DFT results

Formula & Symmetry & Case & measured & Functional & Remark & Result \\
\hline
Ba₂SbBr & P4/mmm, No. 123 & in the unit cell of Sr₂SbBr & - & r²SCAN+rVV10 & - & mean density of states in a window of roughly ±0.2 eV centred on EF 0.111 states/eV per atom \\
MoVSSe₃ & P3m1, No. 156 & - & - & rev-vdW-DF2 & - & mean density of states in a window of roughly ±0.2 eV centred on EF 0.243 states/eV per atom; spin polarization P close to the Fermi level -19.81 %; highest spin moment of any atom 0.841 μ_B \\
AuPtCa₂P₂ & P-6m2, No. 187 & biaxial ε∥ = +1.5%, (001) plane & - & HSE06 & - & mean density of states in a window of roughly ±0.2 eV centred on EF 0.158 states/eV per atom; total energy per atom referenced to zero strain 3.565 meV/atom; average in-plane stress (tensile positive) 1.950 GPa \\
AlNiMnW & F-43m, No. 216 & shear strain of +4.5% between the [001] and [110] directions & - & rev-vdW-DF2 & - & mean density of states in a window of roughly ±0.2 eV centred on EF 1.171 states/eV per atom; average electron speed at the Fermi level 2.471 10⁵ m/s; total energy per atom referenced to zero strain 9.129 meV/atom; τ_shear 5.124 GPa \\
Zr6GaAl & P-6m2 & - & - & PBEsol & - & mean density of states in a window of roughly ±0.2 eV centred on EF 0.840 states/eV per atom; Hill-averaged shear modulus GH 44.93 GPa; modulus of elasticity (Hill average) 118.2 GPa; elastic stiffness c11 161.2 GPa; elastic stiffness c12 93.14 GPa; elastic stiffness c13 66.49 GPa \\
IrNbTaTi & F-43m, No. 216 & biaxial ε∥ = -0.5%, (001) plane & - & HSE06 & - & mean density of states in a window of roughly ±0.2 eV centred on EF 0.650 states/eV per atom; average electron speed at the Fermi level 4.242 10⁵ m/s; total energy per atom referenced to zero strain 1.117 meV/atom; average in-plane stress (tensile positive) -2.210 GPa \\
L12 trinickel aluminide & - & +2% uniaxial deformation along [001] & unstrained Ni3Al (cubic Cu3Au type (L1_2), Pm-3m): ordered moment 0.075 μB (for Ni, magnetisation) & LDA+SOC & - & mean density of states in a window of roughly ±0.2 eV centred on EF 1.058 states/eV per atom; highest spin moment of any atom 0.191 μ_B; largest magnitude of the atomic orbital moment μL 0.012 μ_B \\
Ba2Bi3 & Immm & +2% biaxial strain in the (001) plane & - & r²SCAN+D3(BJ) & - & mean density of states in a window of roughly ±0.2 eV centred on EF 0.459 states/eV per atom; total energy per atom referenced to zero strain 7.857 meV/atom; average in-plane stress (tensile positive) 1.591 GPa \\
Zr₂Hf₂N₃ & I4/mmm, No. 139 & - & - & HSE06 & - & mean density of states in a window of roughly ±0.2 eV centred on EF 0.356 states/eV per atom \\
Zr3Ti3C4 & C2 & - & - & PBEsol & - & mean density of states in a window of roughly ±0.2 eV centred on EF 0.623 states/eV per atom; Hill-averaged shear modulus GH 81.98 GPa; modulus of elasticity (Hill average) 215.3 GPa; Poisson's ratio (Voigt–Reuss–Hill average) 0.313; vL (polycrystal) 7.236 km/s; polycrystalline shear wave velocity 3.775 km/s \\
InSc₂CdN & P4/mmm, No. 123 & - & - & r2SCAN & - & mean density of states in a window of roughly ±0.2 eV centred on EF 0.379 states/eV per atom; ħω_p (directional average) 3.644 eV; intraband plasma frequency ωp (E ∥ ab) 3.790 eV; Drude ħω_p (c-axis component) 3.332 eV; direction-averaged ρλ 19.86 10⁻¹⁶ Ω m²; bulk resistivity × MFP, basal plane 18.39 10⁻¹⁶ Ω m² \\
Ge₇C & Amm2, No. 38 & (001) biaxial strain, ε∥ = +1.6%, ε⊥ = 0 & - & SOGGA & - & mean density of states in a window of roughly ±0.2 eV centred on EF 0.146 states/eV per atom; total energy per atom referenced to zero strain 5.368 meV/atom; average in-plane stress (tensile positive) 2.753 GPa \\
Hf3Te2 & I4/mmm & -0.75% biaxial strain in the (001) plane & - & optB88-vdW & - & mean density of states in a window of roughly ±0.2 eV centred on EF 0.555 states/eV per atom; total energy per atom referenced to zero strain 1.867 meV/atom; average in-plane stress (tensile positive) -1.552 GPa \\
Au₃Nb & P4/nmm, No. 129 & - & - & LDA & - & mean density of states in a window of roughly ±0.2 eV centred on EF 0.756 states/eV per atom \\
CdZnTe2 & P3m1 & - & - & r2SCAN & - & mean density of states in a window of roughly ±0.2 eV centred on EF 0.055 states/eV per atom \\
In₄NPAs₂ & P-42m, No. 111 & - & - & HSE06 & - & mean density of states in a window of roughly ±0.2 eV centred on EF 0.032 states/eV per atom; Hill-averaged shear modulus GH 33.54 GPa; modulus of elasticity (Hill average) 87.40 GPa; elastic stiffness c11 105.5 GPa; elastic stiffness c12 58.50 GPa; elastic stiffness c13 58.03 GPa \\
Sc₃C₂ & R-3m, No. 166 & - & - & r2SCAN & - & mean density of states in a window of roughly ±0.2 eV centred on EF 0.251 states/eV per atom; ħω_p (directional average) 2.051 eV; intraband plasma frequency ωp (E ∥ ab) 2.508 eV; direction-averaged ρλ 39.34 10⁻¹⁶ Ω m²; bulk resistivity × MFP, basal plane 26.32 10⁻¹⁶ Ω m²; total energy with respect to the P-3m1 structure 7.85 meV/atom \\
Ba2Al4Si3As & P-4m2 & - & - & SG4 & - & mean density of states in a window of roughly ±0.2 eV centred on EF 0.329 states/eV per atom \\
Cu₂Pt₃ & R-3m, No. 166 & at p = 16 GPa & - & HSEsol & doubtful: the average over energy may be far from the value at the Fermi level itself, and can even change the other way & mean density of states in a window of roughly ±0.2 eV centred on EF 0.463 states/eV per atom \\
WSc & P4/nmm, No. 129 & - & - & PBEsol & - & mean density of states in a window of roughly ±0.2 eV centred on EF 0.822 states/eV per atom; average electron speed at the Fermi level 3.224 10⁵ m/s; ħω_p (directional average) 3.685 eV; intraband plasma frequency ωp (E ∥ ab) 4.117 eV; Drude ħω_p (c-axis component) 2.615 eV; direction-averaged ρλ 15.12 10⁻¹⁶ Ω m² \\
Ag₂Au₃Ba & P6/mmm, No. 191 & - & - & r2SCAN & - & mean density of states in a window of roughly ±0.2 eV centred on EF 0.506 states/eV per atom \\
Rh₆TiW & P-6m2, No. 187 & - & - & WC & - & mean density of states in a window of roughly ±0.2 eV centred on EF 0.692 states/eV per atom \\
MgRh2NiC & P4/mmm & -2.4% biaxial strain in the (110) plane, other dimensions held & - & LAK & - & mean density of states in a window of roughly ±0.2 eV centred on EF 0.230 states/eV per atom \\
GeSi₆C & R3m, No. 160 & +0.8% uniaxial deformation along [1-100] & - & LDA & - & mean density of states in a window of roughly ±0.2 eV centred on EF 0.038 states/eV per atom; total energy per atom referenced to zero strain 0.571 meV/atom; uniaxial stress σ (positive in tension) 1.307 GPa \\